Calculated properties

With HISS, we obtain for CdO in Fm-3m (+0.8% biaxial strain in the (001) plane) (remark: without LO-TO splitting) a highest Γ-point phonon frequency of 284 cm-1. In experiments on unstrained CdO (rocksalt, Fm-3m), the highest zone-centre phonon is 262 cm⁻¹ (infrared measurements).
With HSE06, we obtain for trigonal YCuS2 in P3m1, #156 (keeping the YCuSe2 lattice) (remark: without LO-TO splitting) a highest Γ-point phonon frequency of 281 cm-1.
With PBEsol, we obtain for tetragonal V2Co3 in I4/mmm, #139 (at p = 8 GPa) (remark: without LO-TO splitting) a highest Γ-point phonon frequency of 321 cm-1.
Calculations on trigonal ZnHgTe2 in P3m1, #156 (biaxially strained by -3% in the (11-20) plane) with r2SCAN (remark: without LO-TO splitting) yield a highest Γ-point phonon frequency of 193 cm-1.
With PBEsol, we obtain for monoclinic W5Ru3 in Pm, #6 (remark: without LO-TO splitting) a highest Γ-point phonon frequency of 261 cm-1.
Calculations on tetragonal Ti2AlSb3 in P-4m2, #115 with MACE-MPA-0 (machine-learned potential) (remark: without LO-TO splitting) yield a highest Γ-point phonon frequency of 277 cm-1.
Calculations on tetragonal VZnAl2 in I-4m2, #119 with HSE06 (remark: without LO-TO splitting) yield a highest Γ-point phonon frequency of 368 cm-1.
With PBEsol, we obtain for Ag2ZnSe4 in I41/a (remark: without LO-TO splitting) a highest Γ-point phonon frequency of 238 cm-1.
With PBEsol, we obtain for trigonal In3AlN3As in P3m1, #156 (remark: without LO-TO splitting) a highest Γ-point phonon frequency of 680 cm-1.
Calculations on trigonal Be6S5O in P31m, #157 (biaxially strained by +1.6% in the (0001) plane, cell otherwise fixed) with r2SCAN (remark: without LO-TO splitting) yield a highest Γ-point phonon frequency of 651 cm-1.
With PBEsol, we obtain for LaTaN2Te in P4mm (remark: without LO-TO splitting) a highest Γ-point phonon frequency of 556 cm-1.
Calculations on monoclinic Ba2N2H in C2/c, #15 (biaxially strained by -1% in the (001) plane) with SevenNet-0 (machine-learned potential) (remark: without LO-TO splitting) yield a highest Γ-point phonon frequency of 1327 cm-1.
With PBEsol, we obtain for monoclinic Mg2Cd2HgSeTe4 in Cm, #8 (remark: without LO-TO splitting) a highest Γ-point phonon frequency of 277 cm-1.
Calculations on monoclinic Nb6V in C2/m, #12 with r2SCAN (remark: without LO-TO splitting) yield a highest Γ-point phonon frequency of 207 cm-1.
Calculations on FeRh3Al2 in P4/mmm (-3% uniaxial strain along [100]) with r2SCAN (remark: without LO-TO splitting) yield a highest Γ-point phonon frequency of 386 cm-1.
With r2SCAN, we obtain for AlS in Pnnm (remark: without LO-TO splitting) a highest Γ-point phonon frequency of 505 cm-1.
Calculations on monoclinic LaHS2 in P21/m, #11 (ε_[100] = -2%, uniaxial) with PET-MAD-S 1.6 (machine-learned potential) (remark: without LO-TO splitting) yield a highest Γ-point phonon frequency of 2668 cm-1.
With r2SCAN, we obtain for monoclinic RhTeS2 in C2/m, #12 (remark: without LO-TO splitting) a highest Γ-point phonon frequency of 360 cm-1.
Calculations on Y3Ni2Au in P4/mmm (on the lattice of Y3Ni2Cu) with r2SCAN (remark: without LO-TO splitting) yield a highest Γ-point phonon frequency of 191 cm-1.
With PBEsol, we obtain for monoclinic SrGeTa2O8 in C2/m, #12 (keeping the SrGeV2O8 lattice) (remark: without LO-TO splitting) a highest Γ-point phonon frequency of 917 cm-1.
Calculations on trigonal Ba2H3I in P-3m1, #164 with r2SCAN (remark: without LO-TO splitting) yield a highest Γ-point phonon frequency of 867 cm-1.
With r2SCAN, we obtain for hexagonal RuRh in P-6m2, #187 (remark: without LO-TO splitting) a highest Γ-point phonon frequency of 242 cm-1.
With optB88-vdW, we obtain for monoclinic HfTeSe in C2/m, #12 (biaxially strained by +1.5% in the (100) plane) (remark: without LO-TO splitting) a highest Γ-point phonon frequency of 195 cm-1.
Calculations on Mg3Se2Te in I-4m2 with PBEsol (remark: without LO-TO splitting) yield a highest Γ-point phonon frequency of 306 cm-1.